Simulation summary

When rock-salt lithium chloride [Fm-3m] is calculated with GW (G0W0 from PBEsol), the calculated band gap is 9.05 eV. Experiment gives LiCl (Fm-3m) a band gap of 9.4 eV (rock salt, mostly low-temperature values).

We ran HSE06 on the (100) facet of orthorhombic InGaAlSb$_{3}$ [Imm2] (6.7-Å-thick slab) and found that its calculated band gap is 0.43 eV.

We ran PBE on a slab cut parallel to the (100) plane of TaMo (~10 Å thick, outermost Ta replaced by W) and found that its calculated band gap is 0.00 eV.

We ran HSE06@PBE on the (11-20) surface of ZnSiN2 [R3m] (4.5 Å film) and found that its calculated band gap is 2.36 eV.

We ran LDA on hexagonal diamond Sn [P63/mmc] and found that its calculated band gap is 0.00 eV. When Sn (α, Fd-3m) is measured, the band gap is 0.0 eV (0 K).

When the (0001) facet of ilmenite-type magnesium metastannate [R-3] (18.8-Å-thick slab) is calculated with PBE, the calculated band gap is 2.91 eV. In the lab, MgSnO3 (phase not stated) shows an optical gap of 3.38 eV (film, direct allowed, spray-deposited from 1:1 Mg:Sn solution, annealed at 500 C, Tauc plot).

When the (100) surface of Cu3Sn [Pmmn] (6.5 Å film) is calculated with r2SCAN, the calculated band gap is 0.00 eV. As measured, bulk Cu3Sn (phase not stated) has a band gap of 0 eV (a metal, no gap).

We ran r2SCAN on alpha-cristobalite GeO2 [P41212] and found that its calculated band gap is 4.07 eV. In experiments on GeO2 (rutile, P42/mnm), the band gap is 4.68 eV.

When the (110) facet of zinc-blende gallium(III) nitride [F-43m] (9.6-Å-thick slab) is calculated with vdW-DF, the calculated band gap is 1.55 eV. As measured, bulk GaN (cubic, F-43m) has a band gap of 3.3 eV.

We ran HSEsol on a sheet of HfSnS2Se2 [Pm] (1 layer) (remark: doubtful: the run may have ended in a false, metastable or unconverged electronic or spin state) and found that its calculated band gap is 0.00 eV.

We ran PBE on the (11-20) facet of trigonal GeSi$_{3}$C$_{3}$Sn [P3m1] (3.4-Å-thick slab) and found that its calculated band gap is 0.74 eV.

We ran PBEsol on the (100) facet of monoclinic ordered Hf$_{0.5}$Ti$_{0.5}$O$_{2}$ [C2/m] (15.0-Å-thick slab) and found that its calculated band gap is 1.95 eV. In experiments on Hf0.5Ti0.5O2 (orthorhombic, Pbcn), the optical gap is 3.42 eV (film, as deposited, indirect allowed transition, XPS Hf:Ti 0.48:0.52, optical absorption).

We ran TPSS on orthorhombic Y$_{3}$BiO$_{4}$Se$_{2}$ [Amm2] and found that its calculated band gap is 1.85 eV.

We ran LDA (VWN) on a 2D slab of 4H-tin(IV) selenide (5 layers thick) and found that its calculated band gap is 0.22 eV. When bulk SnSe2 (P-3m1) is measured, the band gap is 1.02 eV.

We ran PBE on monoclinic Hf$_{2}$CoNi$_{2}$PtSi$_{4}$ [Cm] and found that its calculated band gap is 0.00 eV.

We ran PBE on the (10-11) facet of rhombohedral Sn$_{4}$As$_{3}$ [R-3m] (10.6-Å-thick slab) and found that its calculated band gap is 0.00 eV. As measured, bulk Sn4As3 (laitakarite type, R-3m) has a band gap of 0 eV (a metal, no gap).

We ran PBE on a 2D slab of TaW$_{2}$S$_{6}$ and found that its calculated band gap is 0.00 eV.

We ran PBEsol on the (001) surface of W3Mo2Si10 [C2/m] (14.8 Å film) and found that its calculated band gap is 0.00 eV.

When HfZrS4 [P2/m] is calculated with HSE06@PBE, the calculated band gap is 1.61 eV.

We ran HSE06@PBE on the (010) facet of monoclinic ordered ZnS$_{0.75}$Se$_{0.25}$ [Cm] (9.8-Å-thick slab) and found that its calculated band gap is 3.22 eV.

When m-hafnium dioxide is calculated with PBEsol, the calculated band gap is 3.96 eV. Experimentally, it has a band gap of 5.8 eV (monoclinic).

We ran HSE06@PBE on the (100) facet of matlockite-type PbFBr (6.2-Å-thick slab) and found that its calculated band gap is 3.51 eV.

When the (010) facet of orthorhombic WSiGe [Pmmn] (4.0-Å-thick slab) is calculated with PBE, the calculated band gap is 0.00 eV.

We ran PBEsol on tetragonal CaPd$_{2}$Ge$_{2}$ [I4/mmm] and found that its calculated band gap is 0.00 eV. When CaPd2Ge2 (I4/mmm) is measured, the band gap is 0 eV (a metal, no gap).